DFT results

formula & space group & system & theory & V/N [Å³/atom] & experimental value \\
\hline
ScTaFe2 & #225 & - & SevenNet-l3i5 (machine-learned potential) & 15 & - \\
TaIrSi & #62 & - & PET-OMat-S (machine-learned potential) & 15 & volume 14.64 Å³/atom (diffraction) \\
Sn3CdMgSe5 & #8 & - & PET-MAD-S 1.6 (machine-learned potential) & 25 & - \\
ZnSnO2 & #6 & at 16 GPa & PBE & 13 & - \\
HfWAl & #187 & - & r2SCAN & 18 & - \\
rock salt TiC & - & at 2.5 GPa & PET-MAD-S 1.6 (machine-learned potential) & 10 & TiC (Fm-3m) at ambient pressure: volume 10.13 Å³/atom (diffraction) \\
hcp Ti & - & - & PBE & 17 & volume 17.64 Å³/atom (diffraction) \\
TlPbClI2 & P4/mmm & at 3 GPa & PBEsol & 38 & - \\
Al5P4As & I-4m2 & - & WC & 21 & - \\
GaAl2 & #139 & - & PET-OMAD-S (machine-learned potential) & 16 & - \\
LaYO3 & Pnma & - & LDA & 15 & - \\
SrCa2F6 & #139 & -1% biaxial strain in the (001) plane & PBE & 15 & - \\
Mg2AgCd & #225 & -2% uniaxial strain along [111] & LDA & 18 & - \\
MgCo6Ge6 & #191 & - & r2SCAN & 13 & volume 13.27 Å³/atom (diffraction) \\
willemite-II Si3N4 & - & -3% biaxial strain in the (110) plane & PET-OMAD-S+D3(BJ) (machine-learned potential) & 9 & unstrained Si3N4 (P63/m): volume 10.39 Å³/atom (200 K, diffraction) \\
1T-TaSe2 & - & -1% biaxial strain in the (0001) plane & rev-vdW-DF2 & 21 & unstrained TaSe2 (P63/mmc): volume 21.75 Å³/atom (diffraction) \\